Computed values

Q: What does PET-OMAD-S (machine-learned potential) give for TaIrCuAl [F-43m, No. 216]?
A: The G_VRH is 14.30 GPa, the Hill-averaged Young's modulus is 41.93 GPa, the elastic stiffness constant C11 is 208.0 GPa, the elastic stiffness constant C12 is 203.5 GPa, the elastic stiffness constant C44 is 37.67 GPa and the isotropic Poisson ratio (VRH) is 0.466.

Q: What does PET-MAD-S 1.6 (machine-learned potential) give for ScZnGa2 [R-3m]?
A: The G_VRH is 34.24 GPa, the Hill-averaged Young's modulus is 90.20 GPa, the elastic stiffness constant C11 is 146.5 GPa, the elastic stiffness constant C12 is 60.70 GPa, the elastic stiffness constant C13 is 50.36 GPa and the elastic stiffness constant C33 is 127.9 GPa.

Task: estimate the SevenNet-l3i5 (machine-learned potential) result for MoPt2Au2 [P-3m1, No. 164].
Answer: G_VRH 18.40 GPa, Hill-averaged Young's modulus 53.44 GPa, elastic stiffness constant C11 239.2 GPa, elastic stiffness constant C12 189.6 GPa, elastic stiffness constant C13 148.0 GPa and elastic stiffness constant C33 227.9 GPa

Task: estimate the MACE-MPA-0 (machine-learned potential) result for Sr2ScRuO6 [Fm-3m, No. 225] (remark: not the ground state).
Answer: G_VRH 75.91 GPa, Hill-averaged Young's modulus 194.8 GPa, elastic stiffness constant C11 277.9 GPa, elastic stiffness constant C12 85.30 GPa, elastic stiffness constant C44 64.69 GPa and isotropic Poisson ratio (VRH) 0.283

Task: estimate the PET-OMat-S (machine-learned potential) result for SrCdSi [P63/mmc].
Answer: G_VRH 28.10 GPa, Hill-averaged Young's modulus 68.48 GPa, elastic stiffness constant C11 105.0 GPa, elastic stiffness constant C12 22.46 GPa, elastic stiffness constant C13 26.36 GPa and elastic stiffness constant C33 40.27 GPa

Task: estimate the r2SCAN+rVV10 result for TiZr3S5Se3 [P3m1, No. 156].
Answer: G_VRH 21.39 GPa, Hill-averaged Young's modulus 53.53 GPa, elastic stiffness constant C11 130.4 GPa, elastic stiffness constant C12 28.54 GPa and elastic stiffness constant C13 9.40 GPa

Task: estimate the MACE-MPA-0 (machine-learned potential) result for Ba3Ti2O6 [I4/mmm, No. 139].
Answer: G_VRH 41.95 GPa, Hill-averaged Young's modulus 104.7 GPa, elastic stiffness constant C11 150.6 GPa, elastic stiffness constant C12 60.49 GPa, elastic stiffness constant C13 41.64 GPa and elastic stiffness constant C33 76.78 GPa

Q: What does PBEsol+U+D3(BJ)-ATM give for LuScCu2O2Se2 [P4mm, No. 99]?
A: The G_VRH is 44.71 GPa, the Hill-averaged Young's modulus is 117.5 GPa, the elastic stiffness constant C11 is 208.4 GPa, the elastic stiffness constant C12 is 70.14 GPa and the elastic stiffness constant C13 is 66.73 GPa.

Q: What does PET-OMat-S (machine-learned potential) give for LaPtPdIn [R3m, No. 160]?
A: The G_VRH is 30.10 GPa, the Hill-averaged Young's modulus is 80.69 GPa, the elastic stiffness constant C11 is 145.1 GPa, the elastic stiffness constant C12 is 79.15 GPa, the elastic stiffness constant C13 is 57.02 GPa and the elastic stiffness constant C33 is 102.6 GPa.

Q: What does PET-OMAD-S (machine-learned potential) give for ZrSi2C3 [Imm2, No. 44]?
A: The G_VRH is 84.54 GPa, the Hill-averaged Young's modulus is 219.7 GPa, the isotropic Poisson ratio (VRH) is 0.299, the polycrystalline longitudinal elastic wave velocity v_l is 8.377 km/s, the shear sound speed (polycrystalline) is 4.485 km/s and the elastic Debye temperature θ_D is 650.0 K.

Q: What does DFT-PBEsol give for FeInF6 [R-3, No. 148] (remark: not the ground state)?
A: The G_VRH is 25.61 GPa, the Hill-averaged Young's modulus is 51.86 GPa, the elastic stiffness constant C11 is 45.50 GPa, the elastic stiffness constant C12 is -17.73 GPa, the elastic stiffness constant C13 is 17.18 GPa and the elastic stiffness constant C33 is 71.72 GPa.

Task: estimate the DFT-PBEsol result for RbNaMg2Sb2 [P4mm, No. 99].
Answer: G_VRH 11.20 GPa, Hill-averaged Young's modulus 28.10 GPa, elastic stiffness constant C11 56.94 GPa, elastic stiffness constant C12 6.71 GPa and elastic stiffness constant C13 12.59 GPa

Task: estimate the PET-OMat-S (machine-learned potential) result for CoPdSi [F-43m, No. 216].
Answer: G_VRH 56.85 GPa, Hill-averaged Young's modulus 153.2 GPa, elastic stiffness constant C11 295.5 GPa, elastic stiffness constant C12 103.6 GPa, elastic stiffness constant C44 39.49 GPa and isotropic Poisson ratio (VRH) 0.348

Q: What does DFT-PBEsol give for YVO4 [I41/amd]?
A: The G_VRH is 50.71 GPa, the Hill-averaged Young's modulus is 135.6 GPa, the elastic stiffness constant C11 is 248.2 GPa, the elastic stiffness constant C12 is 50.75 GPa and the elastic stiffness constant C13 is 87.23 GPa.
In experiments on it, the Young's modulus is 133 GPa, the C11 is 244.5 GPa (zircon, 300 K, ultrasonic), the C12 is 48.9 GPa and the C13 is 81.2 GPa.

Q: What does DFT-PBEsol give for CsLiBr2 [P4/mmm, No. 123]?
A: The G_VRH is 6.95 GPa, the Hill-averaged Young's modulus is 18.13 GPa, the highest Γ-point phonon frequency of the simulation cell is 132.9 cm^-1, the isotropic Poisson ratio (VRH) is 0.305, the polycrystalline longitudinal elastic wave velocity v_l is 2.740 km/s and the shear sound speed (polycrystalline) is 1.452 km/s.

Q: What does EAM (force field) give for Zr5Co [P4/mmm, No. 123]?
A: The G_VRH is 34.24 GPa, the Hill-averaged Young's modulus is 92.49 GPa, the elastic stiffness constant C11 is 141.3 GPa, the elastic stiffness constant C12 is 72.43 GPa, the elastic stiffness constant C13 is 95.25 GPa and the elastic stiffness constant C33 is 120.5 GPa.

Q: What does SevenNet-0 (machine-learned potential) give for Au3Cu2 [Immm] (remark: doubtful: it relaxed to a cell whose proportions differ from the given one's by over 8%)?
A: The G_VRH is 18.83 GPa, the Hill-averaged Young's modulus is 53.95 GPa, the isotropic Poisson ratio (VRH) is 0.432, the polycrystalline longitudinal elastic wave velocity v_l is 3.228 km/s, the shear sound speed (polycrystalline) is 1.114 km/s and the elastic Debye temperature θ_D is 150.6 K.

Task: estimate the SevenNet-0 (machine-learned potential) result for IrPdO4 [Cmmm, No. 65].
Answer: G_VRH 45.47 GPa, Hill-averaged Young's modulus 127.0 GPa, isotropic Poisson ratio (VRH) 0.397, polycrystalline longitudinal elastic wave velocity v_l 5.443 km/s, shear sound speed (polycrystalline) 2.250 km/s and elastic Debye temperature θ_D 339.1 K

Task: estimate the MACE-MPA-0 (machine-learned potential) result for LiZn2GaO4 [I-42m, No. 121].
Answer: G_VRH 47.39 GPa, Hill-averaged Young's modulus 124.3 GPa, elastic stiffness constant C11 140.7 GPa, elastic stiffness constant C12 89.23 GPa, elastic stiffness constant C13 95.99 GPa and elastic stiffness constant C33 142.7 GPa

Q: What does DFT-PBEsol give for ZnHg3SSeTe2 [Cm]?
A: The G_VRH is 16.05 GPa, the Hill-averaged Young's modulus is 43.46 GPa, the highest Γ-point phonon frequency of the simulation cell is 277.8 cm^-1, the excess enthalpy over a mechanical mixture of I-42m Hg4SSeTe2 and I-42m Zn4SSeTe2 is 2.610 meV per atom, the isotropic Poisson ratio (VRH) is 0.354 and the polycrystalline longitudinal elastic wave velocity v_l is 3.092 km/s.

Task: estimate the PET-OMAD-S (machine-learned potential) result for Al5P3As2 [I-4m2].
Answer: G_VRH 39.49 GPa, Hill-averaged Young's modulus 101.2 GPa, elastic stiffness constant C11 138.7 GPa, elastic stiffness constant C12 34.67 GPa, elastic stiffness constant C13 59.46 GPa and elastic stiffness constant C33 110.8 GPa

Task: estimate the DFT-PBEsol result for Mg3PCl3 [Pm-3m].
Answer: G_VRH 37.35 GPa, Hill-averaged Young's modulus 91.70 GPa, elastic stiffness constant C11 112.1 GPa, elastic stiffness constant C12 28.15 GPa and elastic stiffness constant C44 34.54 GPa

Task: estimate the DFT-PBEsol result for BaSrCd2Zn2 [P-3m1, No. 164].
Answer: G_VRH 10.61 GPa, Hill-averaged Young's modulus 28.76 GPa, elastic stiffness constant C11 62.73 GPa, elastic stiffness constant C12 30.62 GPa, elastic stiffness constant C13 26.90 GPa and elastic stiffness constant C33 30.95 GPa

Q: What does MACE-MPA-0 (machine-learned potential) give for V2Ir3Ga [P4/mmm, No. 123]?
A: The G_VRH is 96.49 GPa, the Hill-averaged Young's modulus is 256.3 GPa, the elastic stiffness constant C11 is 449.6 GPa, the elastic stiffness constant C12 is 125.5 GPa, the elastic stiffness constant C13 is 194.7 GPa and the elastic stiffness constant C33 is 319.6 GPa.

Q: What does SevenNet-0 (machine-learned potential) give for In5AlP6 [R3]?
A: The G_VRH is 28.16 GPa, the Hill-averaged Young's modulus is 72.72 GPa, the elastic stiffness constant C11 is 97.72 GPa, the elastic stiffness constant C12 is 41.09 GPa, the elastic stiffness constant C13 is 36.96 GPa and the elastic stiffness constant C33 is 97.09 GPa.

Q: What does PET-MAD-S 1.6+D3(BJ) (machine-learned potential) give for Sn5SiAs6 [Cm, No. 8]?
A: The G_VRH is 20.89 GPa, the Hill-averaged Young's modulus is 51.19 GPa and the isotropic Poisson ratio (VRH) is 0.225.

Task: estimate the DFT-PBEsol result for 3R-YCuO2 (remark: doubtful: it relaxed to a cell whose proportions differ from the given one's by over 8%).
Answer: G_VRH 35.09 GPa, Hill-averaged Young's modulus 96.42 GPa, elastic stiffness constant C11 189.2 GPa, elastic stiffness constant C12 68.42 GPa, elastic stiffness constant C13 94.66 GPa and elastic stiffness constant C33 288.4 GPa

Task: estimate the DFT-PBEsol result for Sr6TiO8 [Fm-3m, No. 225].
Answer: G_VRH 61.05 GPa, Hill-averaged Young's modulus 151.6 GPa, elastic stiffness constant C11 188.9 GPa, elastic stiffness constant C12 52.06 GPa and elastic stiffness constant C44 56.57 GPa

Q: What does PET-OMat-S (machine-learned potential) give for Ba3Pt3Al2ZnIn3 [Cm, No. 8]?
A: The G_VRH is 19.14 GPa, the Hill-averaged Young's modulus is 50.70 GPa, the highest Γ-point phonon frequency of the simulation cell is 286.5 cm^-1, the excess enthalpy over a mechanical mixture of R3m BaPtZnIn and R3m BaPtAlIn is -0.310 meV per atom, the isotropic Poisson ratio (VRH) is 0.325 and the polycrystalline longitudinal elastic wave velocity v_l is 3.156 km/s.

Q: What does PET-OMat-S (machine-learned potential) give for TaWNb4 [Cmmm, No. 65]?
A: The G_VRH is 20.50 GPa, the Hill-averaged Young's modulus is 59.35 GPa, the isotropic Poisson ratio (VRH) is 0.447, the polycrystalline longitudinal elastic wave velocity v_l is 4.344 km/s, the shear sound speed (polycrystalline) is 1.340 km/s and the elastic Debye temperature θ_D is 173.9 K.

Task: estimate the DFT-PBEsol result for In3GaP2Sb2 [Cm, No. 8].
Answer: G_VRH 26.95 GPa, Hill-averaged Young's modulus 69.45 GPa, highest Γ-point phonon frequency of the simulation cell 329.2 cm^-1, isotropic Poisson ratio (VRH) 0.289, Vickers hardness (empirical model) 4.069 GPa and polycrystalline longitudinal elastic wave velocity v_l 4.146 km/s

Q: What does PET-OMAD-S (machine-learned potential) give for SrSn2Br5Cl [Cm]?
A: The G_VRH is 7.07 GPa, the Hill-averaged Young's modulus is 18.69 GPa, the isotropic Poisson ratio (VRH) is 0.322, the polycrystalline longitudinal elastic wave velocity v_l is 2.496 km/s, the shear sound speed (polycrystalline) is 1.279 km/s and the elastic Debye temperature θ_D is 133.7 K.